Simulation summary

CNZr6 (No. 149) / DFT-r2SCAN / atomic volume 18.7 A^3/atom
GeO4Sn (No. 65) / DFT-r2SCAN / atomic volume 10.7 A^3/atom
Au2BaGa2 (No. 129) / DFT-r2SCAN / atomic volume 22.8 A^3/atom
Ag2PbS3 (No. 36) / DFT-r2SCAN / atomic volume 25.4 A^3/atom
SSeZn2 (No. 129), 2/2 superlattice / DFT-r2SCAN / atomic volume 17.6 A^3/atom
Al2As2GaInSb2 (No. 3), 1/1 superlattice / PET-OMAD-S (machine-learned potential) / atomic volume 21.6 A^3/atom
GaKOTe (No. 25) / DFT-r2SCAN / atomic volume 25.7 A^3/atom
germanium dioxide (No. 141) / MACE-MPA-0 (machine-learned potential) / atomic volume 10.8 A^3/atom [measured: GeO2 (P42/mnm): volume 9.26 Å³/atom (diffraction)]
BiBr2SbSr4 (No. 11), 2/2 superlattice / DFT-PBEsol / atomic volume 35.9 A^3/atom
CoHf2Ni (No. 11) / DFT-r2SCAN / atomic volume 15.6 A^3/atom
Cu3MnNi4 (No. 123) / DFT-PBEsol / atomic volume 10.9 A^3/atom
CoIrMo2 (No. 139) / r2SCAN+rVV10 / atomic volume 13.7 A^3/atom
CrN2Zn (No. 186) / DFT-PBEsol / atomic volume 9.1 A^3/atom
Cs2Cu2SSe (Amm2) / PET-MAD-S 1.6 (machine-learned potential) / atomic volume 35.3 A^3/atom
Cl2O4PbSb2Sn (No. 38) / DFT-r2SCAN / atomic volume 18.7 A^3/atom
Hg2SSe (No. 115), 2/2 superlattice / DFT-PBEsol / atomic volume 27.2 A^3/atom
dinickel boride (No. 194) / DFT-r2SCAN / atomic volume 9.1 A^3/atom [measured: Ni2B (I4/mcm): volume 8.82 Å³/atom (diffraction)]
PtTe (No. 194) / DFT-PBEsol / atomic volume 21.4 A^3/atom [measured: volume 19.93 Å³/atom (diffraction)]
Y5P (R-3m) / DFT-PBEsol / atomic volume 29.3 A^3/atom
CoFeIr2 (No. 123) / r2SCAN+rVV10 (remark: doubtful) / atomic volume 13.0 A^3/atom
ZrRu2SiGe (P4/mmm), 1 + 1 superlattice / PET-OMAD-S (machine-learned potential) / atomic volume 15.8 A^3/atom
Ag3Al2Cu3 (No. 11), 2/2 superlattice / DFT-r2SCAN / atomic volume 14.5 A^3/atom
CoFe3Pd2 (No. 10) / DFT-PBEsol / atomic volume 12.5 A^3/atom
GaNb (No. 141) / DFT-PBEsol / atomic volume 16.2 A^3/atom